Calculated properties

Ag3PS4 (space group Pmn21) / HSE06 / ΔHf: -0.3 eV per atom
LuIn24Al7N32 (space group P1) / r2SCANh / V/N: 14 Å³ per atom
HfTaB2 (space group Pmmn) / r2SCAN / ΔHf: -0.8 eV per atom
A15-type V3Ge / PBEsol / ρ_calc: 7.19 g cm⁻³ / formation energy ΔEcp relative to the most competing phases: -66 meV atom⁻¹ / electronic density of states at the Fermi level N(EF): 1.83 per eV per atom
brownmillerite In2Sr2O5 (space group No. 46) / HSE06 / V/N: 16 Å³ per atom [observed: volume 15.46 Å³/atom (diffraction)]
Zn2Ti4O (space group No. 12) / r2SCAN / maximum on-site magnetic moment: 0.41 μB / μ0M: 0.00 T / abs(P(EF)): 0.00 % / energy gain of the FM state over the most stable alternative spin configuration: -11 meV per magnetic atom
PtTi15Si16 (space group No. 8) / r2SCAN / ρ_calc: 4.80 g cm⁻³ / formation energy ΔEcp relative to the most competing phases: 62 meV atom⁻¹ / cohesive energy: 5.44 eV per atom / electronic density of states at the Fermi level N(EF): 0.39 per eV per atom
YZr3N4 (space group Pm-3m) / r2SCAN+rVV10 / calculated VBM–CBM gap: 0.0 eV